Bulk modulus: calculated and measured

Ti4Ir2O (Fd-3m)
- calculated, DFT-r2SCAN: 221 GPa
- expt.: 251.8 GPa

MnRuP (P-62m)
- calculated, DFT-r2SCAN: 195 GPa
- expt.: 158 GPa (hexagonal Fe2P-type, powder, 300 K, high-pressure synchrotron XRD)

PbBi2S4 (Pnma)
- calculated, HSEsol, Reuss's bound, as under hydrostatic pressure: 25.4 GPa
- calculated, DFT-r2SCAN: 34 GPa
- calculated, DFT-PBEsol: 51.6 GPa
- expt.: 43.9 GPa (galenobismutite, single crystal, single-crystal X-ray diffraction)

Mn4Ta2O9 (P-3c1)
- calculated, r²SCAN+U: 159 GPa
- calculated, DFT-r2SCAN: 160 GPa
- expt.: 153.3 GPa (powder, high-pressure synchrotron XRD)